Simulation summary

Task: estimate the r2SCAN+D3(BJ) result for C2H6Hg2O6Te2 in No. 15 (at p = 6 GPa).
Answer: volume 10.2 Å³ per atom

Q: What does vdW-DF give for C1 Ge5 Si8 in No. 160?
A: The volume is 21.3 Å³ per atom.

Task: estimate the TPSS result for Se4 Sn5 Te1 in No. 139.
Answer: volume 28.6 Å³ per atom

Task: estimate the r2SCAN result for Co5 Cr1 Cu2 in No. 139 (remark: doubtful).
Answer: volume 11.2 Å³ per atom

Q: What does LDA give for Ba1 Na2 Nb2 O7 in No. 139?
A: The volume is 13.0 Å³ per atom.

Task: estimate the rev-vdW-DF2 result for As1 Ga3 N5 Sb3 in No. 156 (+0.5% isotropic strain within the (0001) plane).
Answer: volume 17.7 Å³ per atom

Task: estimate the PBEsol result for Be1 Cu2 Ge1 S4 in No. 39 (remark: doubtful: it relaxed to a cell whose proportions differ from the given one's by over 8%).
Answer: volume 16.9 Å³ per atom

Task: estimate the rev-vdW-DF2 result for SnPt2SSe5 in P3m1 (-2.4% biaxial strain in the (0001) plane).
Answer: volume 21.9 Å³ per atom

Task: estimate the r2SCAN result for zircon-type gadolinium vanadate (-0.8% strain applied along the [001] axis).
Answer: volume 13.7 Å³ per atom
Experimentally, unstrained GdVO4 (I41/amd) has a volume of 13.86 Å³/atom (293 K, diffraction).

Task: estimate the r2SCAN result for ZnGeN2 in R3m.
Answer: volume 11.6 Å³ per atom
Experimentally, ZnGeN2 (Pna21) has a volume of 11.40 Å³/atom (diffraction).

Task: estimate the SevenNet-0 (machine-learned potential) result for Co3Mn in P-6m2.
Answer: volume 10.4 Å³ per atom

Q: What does HSE06 give for Ga1 Mn6 Pb5 Zr1 in No. 187 (remark: not the ground state)?
A: The volume is 21.4 Å³ per atom.

Q: What does PBEsol give for Pb4 Se2 Sn1 Te3 in No. 44 (+3% isotropic strain within the (010) plane)?
A: The volume is 32.8 Å³ per atom.

Task: estimate the r2SCAN+rVV10 result for Hf4 S6 Se4 Sn1 in No. 156 (at p = 0.5 GPa).
Answer: volume 23.2 Å³ per atom

Task: estimate the r2SCAN+D3(BJ)-ATM+SOC result for Al1 Zn1 Zr2 in No. 47.
Answer: volume 18.6 Å³ per atom

Task: estimate the r2SCAN result for VCo2 in Immm (remark: doubtful).
Answer: volume 11.4 Å³ per atom

Task: estimate the r2SCAN result for YTaO4 (yttrium tantalate) in No. 115 (at p = 2.5 GPa).
Answer: volume 11.3 Å³ per atom
As measured, YTaO4 (P2/c) at ambient pressure has a volume of 12.25 Å³/atom (diffraction).

Q: What does PBEsol give for Gd2CuO4 (gadolinium cuprate) in No. 139 (-2.4% strain applied along the [100] axis)?
A: The volume is 12.4 Å³ per atom.
Experimentally, unstrained Gd2CuO4 (I4/mmm) has a volume of 12.85 Å³/atom (diffraction).

Task: estimate the PET-OMat-S (machine-learned potential) result for NaCdI3 in R-3 (-1% biaxial strain in the (0001) plane).
Answer: volume 37.8 Å³ per atom

Task: estimate the r2SCAN+D3(BJ) result for Ga1 O3 Y1 in No. 99.
Answer: volume 12.3 Å³ per atom

Q: What does rev-vdW-DF2 give for PbS (lead sulfide) in No. 63 (at p = 4 GPa)?
A: The volume is 23.9 Å³ per atom.
Experimentally, PbS (Fm-3m) at ambient pressure has a volume of 25.98 Å³/atom (200 K, diffraction).

Task: estimate the rev-vdW-DF2 result for Cl6 Ga1 Ta2 in No. 12 (-0.5% isotropic strain within the (001) plane).
Answer: volume 22.9 Å³ per atom

Task: estimate the r2SCAN result for Mn3Pd5 in P2/m.
Answer: volume 14.9 Å³ per atom

Task: estimate the HSE06+D3 result for C9H8BrNS in No. 2 (remark: doubtful: the cell's symmetry or starting geometry may have kept it from a lower structure).
Answer: volume 11.8 Å³ per atom

Task: estimate the vdW-DF3-opt1 result for AuAlS2 in I-42d.
Answer: volume 20.7 Å³ per atom

Q: What does r2SCAN+SOC give for Fe1 La1 Si1 in No. 129?
A: The volume is 20.1 Å³ per atom.

Q: What does HSE06+D3 give for CSe2 (carbon diselenide) in No. 167 (at p = 1 GPa)?
A: The volume is 28.5 Å³ per atom.

Task: estimate the PET-OMAD-S (machine-learned potential) result for Ge1 Si1 in No. 82.
Answer: volume 21.2 Å³ per atom

Task: estimate the MS-PBEl result for Al1 As1 P1 Tl1 in No. 109.
Answer: volume 20.8 Å³ per atom

Q: What does rev-vdW-DF2 give for HfSnPtTe6 in P3m1?
A: The volume is 29.2 Å³ per atom.

Task: estimate the PBEsol result for Ga4 Sb2 Sn1 Te1 in No. 42 (Fmm2 atomic arrangement).
Answer: volume 29.1 Å³ per atom

Q: What does r2SCAN+rVV10 give for Cr1 V10 in No. 12?
A: The volume is 13.0 Å³ per atom.